Computed values

Compound  Space group  System  expt.  Method  Remark  Mean atomic volume [A^3/atom]
Pt₂Sn₂TaSe₁₀  P-3m1, #164  [1-100] axis strained uniaxially by +0.8%  -  rVV10  -  24
Ga₇P₂N₄Sb  R3m, #160  -  -  DFT (PBEsol)  -  16
NiCo₄Si₅  P4/m, #83  -  -  HISS  doubtful  10
Hg₄CdSeTe₄  Imm2, #44  -  -  HSE06 hybrid DFT  -  34
Cs₂PF₆  Fm-3m, #225  -  -  r2SCAN meta-GGA  -  20
Ca2N2Br  C2/c  -  -  DFT (PBEsol)  -  18
VTiHf₄  Amm2, #38  -  -  N12  -  19
Hg₄CdSe₃STe  C222₁, #20  (010) biaxial strain, ε = -1%  -  r2SCAN meta-GGA  -  30
FeCa₂O₃Cl  P4/nmm, #129  (001) biaxial strain, ε = +2%  unstrained FeCa2O3Cl (P4/nmm): volume 14.44 Å³/atom (diffraction)  DFT (PBEsol)  -  14
In5AlN4Sb2  P3m1  -  -  MS1  -  19
TiGe  Cmmm, #65  -  -  DFT (PBEsol)  -  16
Hg₃MgTe₄  P-43m, #215  -  -  HSE06 hybrid DFT  -  35